Simulation summary

magnesium arsenide (Pn-3m) | PBE+D3 | volume 23 Å³/atom; vs experimental value: volume 22.70 Å³/atom (diffraction)
wurtzite magnesium oxide | DFT (PBEsol) | elastic constant C33 105.1 GPa | elastic constant C44 61.57 GPa | Poisson's ratio (Hill average) 0.339 | longitudinal speed of sound in a polycrystal 7.715 km/s | transverse speed of sound in a polycrystal 3.811 km/s | elastic Debye temperature 559.0 K; vs experimental value: MgO (Fm-3m): Poisson's ratio 0.18 (298 K), transverse speed of sound 6.05 km/s (Voigt-Reuss-Hill average of measured elastic constants), Debye temperature 950 K (calorimetric, from low-temperature heat capacity); MgO (rock salt, Fm-3m): longitudinal speed of sound 9.708 km/s (298 K, Hill average of single-crystal elastic constants, ultrasonic pulse)
OsFeSb3As (Pm), -3% uniaxial strain along [010] | DFT (PBEsol) | lattice constant a 5.794 Å | lattice constant b 3.025 Å | lattice constant c 6.441 Å | density 10.10 g/cm³ | mean distance to the nearest neighbour 2.471 Å | shortest distance from As to its first shell of neighbours 2.377 Å
1T-hafnium disulfide, +3% biaxial strain in (0001), no Poisson relaxation | r2SCAN meta-GGA | calculated band gap 1.4 eV; vs experimental value: unstrained HfS2 (P-3m1): band gap 2.0 eV (indirect)
MnFeCo2Ni4 (Pmm2) | DFT-LDA | density of states within about 0.2 eV of the Fermi level 1.157 states/eV per atom | spin polarisation near the Fermi level -5.03 % | largest spin moment on one atom 2.744 μB
WMoSe3Te (P3m1), [1-100] axis strained uniaxially by -4.5% | rev-vdW-DF2 | energy relative to the unstrained cell 24.41 meV/atom | uniaxial stress, positive in tension -8.146 GPa
LaPbAlNbO6 (F-43m) | DFT (PBE) | density of states within about 0.2 eV of the Fermi level 0.544 states/eV per atom
hexagonal diamond silicon | GW (G0W0@PBE) | calculated smallest direct gap 1.601 eV; vs experimental value: Si (diamond, Fd-3m): smallest direct gap 3.3 eV (300 K)